DFT results

CdRb$_2$Se$_4$Th (space group P2/m) was studied in PBEsol, where its incompressibility equals 35 GPa. AlBaGaSe$_6$Si (space group P1) was studied in PBEsol, where its incompressibility equals 31 GPa. CsF$_6$RbSe (space group P3m1) was studied in HSE06, where its incompressibility equals 20 GPa. AsBiOZn (space group R-3m) was studied in SevenNet-0 (machine-learned potential), where its incompressibility equals 73 GPa. Within PET-OMat-S (machine-learned potential), B$_4$TiY (space group Pmma) (2 + 2 superlattice) is found to have an incompressibility of 183 GPa. Within PBEsol, InPO4 (space group Cmmm) is found to have an incompressibility of 216 GPa. Experimentally, InPO4 (Cmcm) has a bulk modulus of 97 GPa (powder, synchrotron XRD in a diamond anvil cell). Within HSE06, AsBaK (space group F-43m) is found to have an incompressibility of 24 GPa. Within PET-OMAD-S (machine-learned potential), ordered Mg$_{0.4}$Zn$_{0.6}$O (space group Imm2) is found to have an incompressibility of 132 GPa.